Simulation summary

Q: What does DFT (r2SCAN) give for a (0001) slab of LaZnGe (P6$_3$/mmc, No. 194)?
A: The surface formation energy is 1.30 J/m².

Task: estimate the DFT (r2SCAN) result for Zr$_5$Ga$_3$ (I4/mcm, No. 140).
Answer: mass per unit volume 6.89 g/cm³, energy above the convex hull of competing phases -5 meV atom⁻¹, cohesive energy 5.21 eV/atom and DOS(E$_F$) 0.59 per eV per atom

Task: estimate the r2SCAN+rVV10, with faces that a learned potential relaxed and DFT didn't result for Ca$_5$Al$_2$Bi$_6$ (Pbam, No. 55).
Answer: E$_f$ (5 nm NP, from slabs relaxed by MLIP, not DFT) -0.609 eV/atom

Task: estimate the r2SCAN+rVV10 result for CaPbAl$_4$O$_8$ (Imm2, No. 44).
Answer: calculated band gap 4.45 eV

Task: estimate the hybrid DFT (HSE06) result for CuBe$_2$GaTe$_4$ (I-4, No. 82).
Answer: calculated smallest direct gap 1.86 eV and bandgap calculated with spin–orbit coupling (SOC) 1.34 eV

Q: What does a search for surface states (r2SCAN) give for SmZn$_3$P$_3$ (P6$_3$/mmc, No. 194) (remark: 4f levels left out)?
A: The calculated in-gap extent of unoccupied surface states below the bulk CBM is 0.00 eV, the calculated extent of occupied surface states into the band gap is 0.05 eV and the calculated total extent of surface states into the band gap is 0.05 eV.

Q: What does r2SCAN, against HSE06's band edges give for an interstitial Al atom in ScGa$_3$N$_4$ (Cm, No. 8)?
A: The deepest defect level measured from the nearest band edge is 0.42 eV.

Q: What does DFT (r2SCAN) give for Ag$_4$TeS$_5$ (P-1, No. 2)?
A: The r2SCAN electronic dielectric constant is 10.55.

Task: estimate the hybrid DFT (HSE06) result for anatase-type zirconium oxide.
Answer: calculated smallest direct gap 5.78 eV
When ZrO2 (monoclinic, P21/c) is measured, the smallest direct gap is 5.3 eV (electron energy loss spectroscopy).

Task: estimate the r2SCAN+rVV10 result for a neutral Cd vacancy in CuCd$_2$InS$_4$ (I-42m, No. 121).
Answer: total magnetic moment change ΔM upon vacancy formation 0.00 Bohr magnetons

Task: estimate the DFT (r2SCAN) result for ZrTi$_4$TaN$_8$ (Amm2, No. 38).
Answer: magnetic moment per atom 0.00 μ_B/atom

Q: What does DFT (r2SCAN) give for Sc$_4$NiCuSi$_6$ (Fmm2, No. 42)?
A: The magnetic moment per atom is 0.00 μ_B/atom.

Q: What does DFT (r2SCAN) give for Sr3Cu4Ag4 (Immm)?
A: The incompressibility is 54 GPa.

Task: estimate the hybrid DFT (HSE06) result for boron nitride (BN) (F-43m, No. 216).
Answer: calculated band gap 5.81 eV
Experiment gives it a band gap of 6.1 eV (zinc blende, indirect).

Q: What does DFT (r2SCAN) give for MnCo3Ge2 (P-3m1)?
A: The energy cost of the most favourable interchange of two atoms of different species is 0.03 eV.

Task: estimate the the study of a defect (r2SCAN, against HSE06's band edges) result for a Ru atom occupying a Sn lattice site in columbite-type stannic oxide.
Answer: defect formation energy for a midgap Fermi level, minimized over the allowed atomic chemical potentials -0.14 eV